GeSi₅ (Cmc2₁) by GGA-PBE → m_h* (harmonic average over directions) 0.284 m0
InS (C2/m) by WC → m_h* (harmonic average over directions) 0.289 m0
CdF2 (P42/mnm), -1.2% biaxial strain in the (001) plane by GGA-PBE (remark: doubtful) → m_h* (harmonic average over directions) 1.536 m0
MgSc2GeO6 (P21/c), at 5 GPa by GGA-PBEsol (remark: doubtful) → m_h* (harmonic average over directions) 1.216 m0
Co₂CuLiO₄ (C2/m) by GGA-PBEsol (remark: doubtful) → m_h* (harmonic average over directions) 3.759 m0
ordered Ge₂.₅Si₀.₅N₄ (F4̄3m), +3% isotropic strain within the (111) plane by GGA-PBE (remark: doubtful) → m_h* (harmonic average over directions) 0.749 m0
ZnGe₂O₅ (P1̄) by LAK → m_h* (harmonic average over directions) 2.698 m0
Zn₃CaO₄ (I4̄2m) by PBE+D4 → m_h* (harmonic average over directions) 1.041 m0
half-Heusler SnPtHf by LDA → m_h* (harmonic average over directions) 0.413 m0
Al4Te2SeS (P3m1) by PBE+D3(BJ) → m_h* (harmonic average over directions) 0.387 m0
BiNa₃O₄ (I4̄2m) by LDA (remark: doubtful) → m_h* (harmonic average over directions) 5.001 m0
InAlPAs (Pmm2) by GGA-PBE → m_h* (harmonic average over directions) 0.189 m0
RuLa₂LiO₆ (P2₁/c), -1.5% isotropic strain within the (010) plane by vdW-DF2 → m_h* (harmonic average over directions) 2.335 m0, maximum local spin moment 1.792 μB; vs experimental value: unstrained RuLa2LiO6 (P21/c): ordered moment = 2.2 μB (for Ru, give or take 0.2, by neutron diffraction)
Pb₂AsTaO₆ (Amm2), with the lattice vectors of Pb₂SbTaO₆ by LDA → m_h* (harmonic average over directions) 0.549 m0
TiBa₂OF₆ (Cc) by optB86b-vdW (remark: doubtful) → m_h* (harmonic average over directions) 1.536 m0
SrKCO₃F (P6̄m2) by r²SCAN (remark: doubtful) → m_h* (harmonic average over directions) 1.990 m0
SnHfSSe₃ (P3m1), +1% isotropic strain within the (0001) plane by TPSS → m_h* (harmonic average over directions) 0.284 m0
Sn2S3Se (P3m1), -3.6% biaxial strain in the (0001) plane by PBEsol+D3 (remark: doubtful: the gap is so narrow that the bands may be inverted) → m_h* (harmonic average over directions) 0.435 m0
ordered Sr₀.₅Ca₀.₅TiO₃ (I4̄2m), -4.5% biaxial strain parallel to (001), zero out-of-plane strain by GGA-PBE → m_h* (harmonic average over directions) 0.870 m0, strain energy 64.63 meV per atom, mean in-plane stress (negative in compression) -20.92 GPa
Y2TaNbO8 (C2), +1.5% uniaxial strain along [001], other dimensions held by GGA-PBEsol → m_h* (harmonic average over directions) 1.722 m0, strain energy 2.637 meV per atom, uniaxial stress (+ tensile, − compressive) 4.598 GPa
Mo₂LaLiO₈ (I4̄), under an applied pressure of 8 GPa by LAK (remark: doubtful) → m_h* (harmonic average over directions) 1.992 m0
CdCsF₂I (Pmmm), -1% isotropic strain within the (001) plane by PBE+D3(BJ) → m_h* (harmonic average over directions) 0.664 m0, strain energy 0.891 meV per atom, mean in-plane stress (negative in compression) -0.644 GPa
β-quartz GeO₂ by GGA-PBEsol (remark: doubtful) → m_h* (harmonic average over directions) 3.420 m0
ZrSiO4 (Cm) by r²SCAN (remark: doubtful) → m_h* (harmonic average over directions) 2.145 m0
ordered Cd₀.₂₅Zn₀.₇₅S (P3m1), -2.4% axial strain in the [11̄00] direction by r²SCAN → m_h* (harmonic average over directions) 0.554 m0, strain energy 2.995 meV per atom, uniaxial stress (+ tensile, − compressive) -1.883 GPa
WTe₂, sheet, uniaxially strained by +3% along a shortest lattice vector by SCAN → m_h* (harmonic average over directions) 0.349 m0, strain energy 8.045 meV per atom, uniaxial stress (tension positive) 2.466 N/m
LiBS₂ (R3m) by mBJ → m_h* (harmonic average over directions) 0.938 m0
beta-Sn₃N₄ (P6₃/m) by GGA-PBE (remark: doubtful: the gap is so narrow that the bands may be inverted) → m_h* (harmonic average over directions) 2.599 m0
TiC₂O₆ (C222) by PW91 (remark: doubtful) → m_h* (harmonic average over directions) 2.214 m0
cuprite Cu₂O by PBEsol+D3(BJ) → m_h* (harmonic average over directions) 0.316 m0, elastic constant C11 156.0 GPa, elastic constant C12 142.9 GPa, elastic constant C44 -0.95 GPa; vs experimental value: hole mass = 0.61 m_e, C11 = 126.1 GPa (cuprite, 293 K), C12 = 105 GPa (cuprite, simple cubic, quoted earlier experiment), C44 = 10.9 GPa (cubic)
InBAsSb (P3m1) by r²SCAN (remark: doubtful: the gap is so narrow that the bands may be inverted) → m_h* (harmonic average over directions) 0.097 m0
ordered Cd₀.₅Zn₀.₅Te (P3m1), -0.5% isotropic strain within the (0001) plane by GGA-PBE → m_h* (harmonic average over directions) 0.185 m0, strain energy 0.460 meV per atom, mean in-plane stress (negative in compression) -0.386 GPa